Computed values

Hf2SSe3 (C2/m, No. 12), 2D slab, 2L by HSE06@PBE => ionisation energy 6.06 eV
In2GaPAs2 (Cm), (010) surface, 4.2 Å film by DFT-PBEsol => ionisation energy 5.23 eV
2H-MoTe2 (P63/mmc), sheet, 2 layers by DFT-PBE => ionisation energy 4.82 eV; vs measured: MoTe2 (P63/mmc): ionisation energy 4.9 eV ((0001) face, photoemission)
B2 rubidium iodide(1 1 0), 18.5-Å-thick slab by DFT-HSE06 => ionisation energy 5.63 eV; vs measured: RbI (Fm-3m): ionisation energy 7.12 eV (photoelectric threshold)
MgZnO2(11-20) (R-3m, No. 166), 4.5-Å-thick slab by HSE06@PBE => ionisation energy 5.67 eV
half-Heusler LiCdAs(1 1 0), 11.2-Å-thick slab by DFT-PBEsol => ionisation energy 4.26 eV
B-type yttrium(III) oxide(1 0 0), 18.2-Å-thick slab by DFT-PBE => ionisation energy 4.96 eV
BeZnO2(1 1 0) (I-42d, No. 122), 6.1-Å-thick slab by DFT-PBEsol => ionisation energy 6.31 eV
r-boron nitride, 2D slab, 3L by vdW-DF2 (remark: doubtful) => ionisation energy 5.88 eV
lanthanum aluminum oxide(1 0 0) (I4/mcm, No. 140), 5.4-Å-thick slab by DFT-PBE => ionisation energy 5.64 eV
cubic lanthanum trihydride(1 1 0), 11.7-Å-thick slab by DFT-r2SCAN => ionisation energy 2.86 eV
brucite (H2MgO2), 2D slab, 4L by rVV10 => ionisation energy 4.61 eV
zincblende magnesium selenide(1 1 0), 4.2-Å-thick slab by PBE+D3(BJ)+SOC => ionisation energy 6.38 eV
Pb3Se2Te(1 0 0) (Immm, No. 71), 8.9-Å-thick slab by LAK => ionisation energy 4.67 eV
alpha-GeSe (Pnma), sheet, 2 layers by HSE06@PBE => ionisation energy 4.76 eV; vs measured: GeSe (orthorhombic layered, Pnma): ionisation energy 5.48 eV (XPS)
MgPbS2(0 1 0) (Pmmn, No. 59), 17.1-Å-thick slab by DFT-r2SCAN => ionisation energy 4.72 eV
rhombohedral BiAlO3(11-20) (R3c, No. 161), 5.4-Å-thick slab by DFT-PBEsol => ionisation energy 4.44 eV
WSeTe (R3m), sheet, 1 layer by PBE+D3(BJ) (remark: doubtful) => ionisation energy 5.25 eV
gamma-lithium metaaluminate(0 0 1), 4.7-Å-thick slab by DFT (LDA) => ionisation energy 6.40 eV
baddeleyite-type TaNO(0 1 0), 5.1-Å-thick slab by HSE06@PBE => ionisation energy 4.12 eV
CsSrBr3 (Pnma), (100) surface, 16.8 Å film by DFT-PBEsol => ionisation energy 6.65 eV
SnSiC2(1 1 0) (I-42d, No. 122), 8.4-Å-thick slab by DFT-PBE => ionisation energy 5.02 eV
InGaSe2 (P63mc), sheet, 4 layers by PBE+D3(BJ) (remark: doubtful) => ionisation energy 5.64 eV
antifluorite magnesium germanide(1 1 1), 11.0-Å-thick slab by HSE06+D3(BJ) => ionisation energy 3.52 eV